Calculated properties

Crystal, Symmetry, System, Method, Remark, Result, measured
AlB2-type HfB2, P6/mmm, -, DFT-LDA, -, bulk modulus K 283 GPa, bulk modulus = 222 GPa
TaNiPt, C2/m, (2+2) SL, r2SCAN meta-GGA, -, average nearest-neighbor distance around Pt (CN = 12) 2.810 Å; average nearest-neighbor distance around Ni (CN = 12) 2.741 Å, -
Co4Pt2Cu3Ni3, Pmc21, (2+2) SL, EAM (force field), -, bulk modulus K 177 GPa, -
Co6AlGa, P4/mmm, (1+1) SL, MACE-MPA-0 (machine-learned potential), -, VRH shear modulus G 65.27 GPa; Young's modulus (Voigt–Reuss–Hill average) 173.9 GPa; νH 0.332; longitudinal sound speed in the polycrystalline material 5.662 km s⁻¹; transverse wave speed cT in a polycrystalline solid 2.837 km s⁻¹; Debye temperature ΘD from the average sound velocity 419.4 K, -
Ta2SnMoS6Se2, Pm, 1 + 1 superlattice, TM, -, density of states within about 0.4 eV of the Fermi energy 0.408 states/eV per atom, -
BaLiAgGa, P2/m, (1+1) SL, SevenNet-l3i5 (machine-learned potential), -, ΔEf -0.3 eV atom⁻¹, -
Lu2TaNbO8, P-1, (2+2) SL, GGA-PBEsol, -, Debye temperature ΘD from the average sound velocity 423.0 K, -
ZrPt2Ga, P63/mmc, -, GGA-PBEsol, -, lattice constant a 4.274 Å; lattice parameter c 8.563 Å; ρ_calc 13.51 g/cc; mean NN distance 2.642 Å; average nearest-neighbor distance around Zr (CN = 14) 3.027 Å, -
HfZrTeSe, Pm, (1+1) SL, MACE-MPA-0 (machine-learned potential), -, Debye temperature ΘD from the average sound velocity 253.4 K, -
Pd2Pt2NiCu3, P4mm, (1+1) SL, SevenNet-0 (machine-learned potential), -, ΔEf -0.1 eV atom⁻¹, -
IrSi2, C2/m, -, TM, -, calculated band-gap energy 0.0 eV, -
ScHf2P, Cmcm, -, SevenNet-l3i5 (machine-learned potential), -, ΔEf -0.8 eV atom⁻¹, -
CsAuHgSe2, Cmme, -, GGA-PBEsol, -, mean atomic volume 30 Å³ per atom, -
Mg4NiPdAl2, P-6m2, (1+1) SL, HSE06 hybrid DFT, -, calculated band-gap energy 0.0 eV, -
CdSe (cadmium selenide), Fm-3m, -, GGA-PBEsol, -, calculated band-gap energy 0.0 eV, "CdSe (hexagonal, P63mc): band gap = 1.74 eV"
HfW2N, P4/nmm, -, GGA-PBEsol, -, ΔEf -0.9 eV atom⁻¹, -
Ta4VWMn2, P4/mmm, (2+2) SL, mBEEF, doubtful: it includes the strain energy of another functional's geometry, ΔEf -0.1 eV atom⁻¹, -
PNCl2, Cmc21, -, r2SCAN+D3(BJ), -, ΔEf -0.8 eV atom⁻¹, "P4N4Cl8 (phase not stated): formation enthalpy = -259.2 kcal/mol, or -0.7025 eV/atom (relative to white phosphorus)"
V10PtRh, Pmma, (2+2) SL, HSE06 hybrid DFT, -, mean atomic volume 13 Å³ per atom, -
CeAuSi, P63mc, -, r2SCAN+SOC, -, magnetic moment 0.3 μB/atom, -
NbCo2, Fd-3m, -, GGA-PBEsol, -, mean atomic volume 12 Å³ per atom, volume = 12.95 Å³/atom (diffraction)
FeCl2, -, "sheet, two layers, turned 180°, Cl over Cl", r2SCAN meta-GGA, -, calculated band-gap energy 0.0 eV, -
Pb3SnSeSTe2, Pm, (2+2) SL, GGA-PBEsol, -, ΔEf -0.4 eV atom⁻¹, -
VCoIrSi3, R3m, 1 + 1 superlattice, r2SCAN meta-GGA, -, density of states within about 0.4 eV of the Fermi energy 0.555 states/eV per atom, -
Y2SnGe, Amm2, (3+3) SL, r2SCAN meta-GGA, -, density of states within about 0.4 eV of the Fermi energy 0.493 states/eV per atom, -
CaLaTeSe, P4mm, 4 + 4 superlattice, GGA-PBEsol, -, mean atomic volume 29 Å³ per atom, -
RbKO2, C2/m, (2+2) SL, HSE06 hybrid DFT, -, calculated band-gap energy 3.8 eV, -
TiGaRuIr, R-3m, 2 + 2 superlattice, vdW-DF2, doubtful: it includes the strain energy of another functional's geometry, ΔEf -0.5 eV atom⁻¹, -
Eu2HFCl2, P-4m2, (1+1) SL, PBEsol+SOC, doubtful: the gap is so narrow that the bands may be crossed or inverted, calculated band-gap energy 0.1 eV, -
Li3AgH4S4, P2, -, PET-OMat-S (machine-learned potential), -, mean atomic volume 17 Å³ per atom, -
KO (potassium peroxide), Cmce, -, r2SCAN meta-GGA, -, energy at which optical absorption first reaches 10 per micrometre 3.817 eV; R(589 nm) 5.993 %; real refractive index (589 nm) 1.648; k at 589 nm 0.000; real refractive index (193 nm) 1.874; k at 193 nm 0.153, -
Ta3Al, Cmcm, -, optB86b-vdW, -, ΔEf -0.1 eV atom⁻¹, "Ta3Al (phase not stated): formation enthalpy = -37.2 kJ/mol, or -0.0964 eV/atom (298 K, Knudsen effusion mass spectrometry)"